{"compound": "millerite (NiS)", "method": "DFT-r2SCAN", "magnetic moment [μB/atom]": 0.0}
{"compound": "Au2SbAsTe2", "space_group": "P21/c", "system": "temperature: 600, bands: hse06, carriers: electrons, doping: 19", "method": "perturbation theory (r2SCAN)", "high-frequency dielectric constant used as input to AMSET": 33.1}
{"compound": "AcOF(110)", "space_group": "F-43m, no. 216", "method": "DFT-r2SCAN", "ionization energy [eV]": 4.3}
{"compound": "Ta3B2(111)", "space_group": "P4/mbm, no. 127", "method": "DFT-r2SCAN", "surface energy σ [J m-2]": 3.5}
{"compound": "Te5S", "space_group": "C2, no. 5", "system": "temperature: 300", "method": "r2SCAN+rVV10", "c-axis lattice thermal conductivity at 300 K from the Boltzmann transport equation with r2SCAN [W/(m·K)]": 1.88}
{"compound": "(BF3)(CF4)2(SeF4)", "space_group": "P1, no. 1", "system": "(011)-oriented surface", "method": "r2SCAN+D4", "surface energy σ [J m-2]": 0.1}
{"compound": "MgBe2As2", "space_group": "P-3m1, no. 164", "method": "HSEsol", "high-frequency dielectric constant": 9.45, "lowest optical phonon frequency at Γ [1/cm]": 102, "maximum phonon frequency ω_max at Γ (with NAC) [1/cm]": 512}
{"compound": "Sc2Pd4PbGe", "space_group": "P4/mmm, no. 123", "system": "spin-orbit: if heavy", "method": "Eliashberg theory (on r2SCAN's linear response, with PBEsol's spin-orbit correction)", "intrinsic coherence length ξ0 (r²SCAN, SOC-corrected where applicable) [nm]": 96, "spread of the SC gap Δ(k) over the FS (r2SCAN, incl. any SOC correction) [%]": 49, "λep⟨(ħω)²⟩ in r²SCAN, including any correction for spin–orbit coupling [meV²]": 82}
{"compound": "Li4Ta2O7", "space_group": "P-1, no. 2", "method": "HSE06, on the structure from r2SCAN, of the electrons alone, at long wavelengths", "birefringence at the HSE06 level": 0.219, "n_HSE06": 1.869}
{"compound": "SnSb", "space_group": "P63/mmc, no. 194", "method": "DFT-r2SCAN", "mean atomic volume [Å^3/atom]": 29, "experiment": "SnSb (Fm-3m): volume = 28.79 Å³/atom (diffraction)"}
{"compound": "CaPd2In", "space_group": "Fm-3m", "method": "DFT-r2SCAN", "imaginary part of the interband dielectric function averaged over 800–2500 nm": 13.0, "average 700–1350 nm optical absorption per particle volume for a small spherical nanoparticle in water [μm² per μm³]": 4.5, "average 400–700 nm optical absorption per particle volume for a small spherical nanoparticle in water [μm² per μm³]": 36.1}
{"compound": "AgBeAlO3", "space_group": "P3m1, no. 156", "method": "DFT-r2SCAN", "compression modulus [GPa]": 189}
{"compound": "Cr3Tc2C4(20-21)", "space_group": "P63/mmc, no. 194", "system": "no spin", "method": "DFT-r2SCAN", "work function [eV]": 4.9}
{"compound": "PbGa2O5", "space_group": "P21/c", "method": "DFT-HSE06", "magnetic moment [μB/atom]": 0.0}
{"compound": "Li4La5Se7", "space_group": "P-3m1", "system": "spin-orbit: if heavy", "method": "DFT-r2SCAN", "ρel-ph (T = 300 K, lowest-resistivity direction) [micro-ohm cm]": 44.31, "maximum-to-minimum directional resistivity ratio": 184.35, "electrical resistivity due to phonon scattering at 77 K in the Ziman approximation, using r2SCAN with any correction for spin-orbit interaction [micro-ohm cm]": 13.44, "phonon-limited TCR at 300 K (r2SCAN, including any SOC correction) [% per K]": 0.346, "electron transport relaxation time τtr at 300 K (Drude model, r2SCAN, incl. any SOC correction) [fs]": 7.2, "plasma frequency ωp (r²SCAN, with any spin-orbit correction) [eV]": 3.20}
{"compound": "RbK2InAs2", "space_group": "Ibam", "method": "r2SCAN+rVV10", "ΔEf [eV per atom]": -0.6}
{"compound": "Hf2Fe3Co", "space_group": "P63/mmc, no. 194", "method": "DFT-r2SCAN", "largest atomic magnetic moment [Bohr magnetons]": 2.55, "magnetization [T]": 0.98, "absolute spin polarisation at the Fermi level [%]": 14, "energy by which FM order is favored over the best competing order [meV per magnetic atom]": 120}
{"compound": "GaSiCN", "space_group": "P3m1, no. 156", "system": "temperature: 300", "method": "DFT-r2SCAN", "κL along the highest-κ direction at 300 K (r2SCAN, BTE) [W/(m·K)]": 212.86, "directionally averaged lattice thermal conductivity κl at 300 K for a monoisotopic composition (Peierls–Boltzmann equation, r2SCAN) [W/(m·K)]": 216.38, "τ_4ph⁻¹/τ_tot⁻¹ for heat-carrying modes (r2SCAN-BTE, T = 300 K) [%]": 2.3, "phonon mean free path at which the normalized cumulative κL reaches 0.5 (BTE with r2SCAN, T = 300 K) [nm]": 828.7, "κL along a at 300 K (BTE, r2SCAN) [W/(m·K)]": 212.86, "κL along b at 300 K (r2SCAN, phonon BTE) [W/(m·K)]": 212.86}
{"compound": "W5Mo", "space_group": "Cmmm", "method": "r2SCAN+rVV10", "compression modulus [GPa]": 318}
{"compound": "BeAlAsPo", "space_group": "R3m, no. 160", "method": "r2SCAN+rVV10", "crystal density [g/cc]": 5.57, "energy relative to competing phases [meV/atom]": 17, "cohesive energy of the solid [eV per atom]": 3.63}
{"compound": "K2BiVO6", "space_group": "Pnma, no. 62", "method": "DFT-r2SCAN", "crystal density [g/cc]": 4.22, "energy relative to competing phases [meV/atom]": 43, "cohesive energy of the solid [eV per atom]": 4.46}
{"compound": "ordered Cd0.5Zn0.5As2(100)", "space_group": "P21/c, no. 14", "method": "r2SCAN+rVV10", "ionization energy [eV]": 4.4}
{"compound": "ScZrN2", "space_group": "P4/nmm, no. 129", "system": "spin-orbit: if heavy", "method": "DFT-r2SCAN", "ρel-ph (T = 300 K, lowest-resistivity direction) [micro-ohm cm]": 14.44, "maximum-to-minimum directional resistivity ratio": 1.82, "electrical resistivity due to phonon scattering at 77 K in the Ziman approximation, using r2SCAN with any correction for spin-orbit interaction [micro-ohm cm]": 1.14, "phonon-limited TCR at 300 K (r2SCAN, including any SOC correction) [% per K]": 0.459, "electron transport relaxation time τtr at 300 K (Drude model, r2SCAN, incl. any SOC correction) [fs]": 8.3, "plasma frequency ωp (r²SCAN, with any spin-orbit correction) [eV]": 5.89}
{"compound": "HgNO2", "space_group": "P21/c, no. 14", "method": "r2SCAN+D4", "crystal density [g/cc]": 6.15, "energy relative to competing phases [meV/atom]": 145}